Calculated properties

Q: What does PBEsol give for MgHgS2 (P-4m2)?
A: The volume is 23.9 Å3/atom.

Task: estimate the PET-OMat-S (machine-learned potential) result for Zr<sub>4</sub>C<sub>3</sub>N (Pm-3m).
Answer: volume 12.8 Å3/atom

Q: What does PBEsol give for LuAgNb4O12 (P-1)?
A: The volume is 17.3 Å3/atom.

Q: What does PBEsol give for SnNiAg<sub>2</sub> (Pmm2) (biaxially strained by +4.5% in the (001) plane)?
A: The volume is 16.7 Å3/atom.

Q: What does PBE give for Ga<sub>4</sub>NP<sub>3</sub> (R3m)?
A: The volume is 18.6 Å3/atom.

Measurements on unstrained VAgK2Se4 (Fddd) find a volume of 28.67 Å³/atom (diffraction).
Q: What does PBEsol give for VAgK<sub>2</sub>Se<sub>4</sub> (Fddd) (biaxially strained by -1% in the (001) plane)?
A: The volume is 27.4 Å3/atom.

Task: estimate the r2SCAN result for In<sub>2</sub>ScN<sub>3</sub> (Cmc2<sub>1</sub>) (-0.5% axial strain in the [001] direction).
Answer: volume 15.2 Å3/atom

Q: What does PET-OMat-S (machine-learned potential) give for Zn<sub>3</sub>CuO<sub>4</sub> (C2/m) (biaxially strained by -1.5% in the (001) plane)?
A: The volume is 10.2 Å3/atom.

Q: What does PBE+D3(BJ) give for W<sub>3</sub>NbSe<sub>6</sub>Te<sub>2</sub> (Pm) (+0.8% axial strain in the [010] direction)?
A: The volume is 21.4 Å3/atom.

Task: estimate the r2SCAN result for ordered In<sub>0.5</sub>Al<sub>0.5</sub>P<sub>0.5</sub>As<sub>0.5</sub> (R3m).
Answer: volume 24.2 Å3/atom

Q: What does SevenNet-l3i5 (machine-learned potential) give for Al<sub>2</sub>CuO<sub>2</sub>S<sub>2</sub> (Imma) (+1.5% axial strain in the [010] direction)?
A: The volume is 13.0 Å3/atom.

Experiment gives NaNbO3 (Pm-3m) a volume of 12.24 Å³/atom (diffraction).
Task: estimate the PBEsol result for cubic sodium niobium oxide.
Answer: volume 12.3 Å3/atom

In experiments on SrHCl (P4/nmm), the volume is 19.55 Å³/atom (diffraction).
Q: What does RPBE give for SrHCl (strontium hydride chloride) (P4/nmm)?
A: The volume is 21.2 Å3/atom.

Task: estimate the PET-OMat-S (machine-learned potential) result for ordered Hf<sub>0.5</sub>Ti<sub>0.5</sub>O<sub>2</sub> (Pc) (+1.5% axial strain in the [001] direction).
Answer: volume 11.1 Å3/atom

Q: What does PBE give for B20 CoSi (P213) (+1% biaxial strain in the (001) plane)?
A: The volume is 11.0 Å3/atom.

Q: What does r2SCAN give for PdLi<sub>2</sub>H<sub>4</sub> (I4/mmm) (biaxially strained by -1.5% in the (001) plane)?
A: The volume is 9.2 Å3/atom.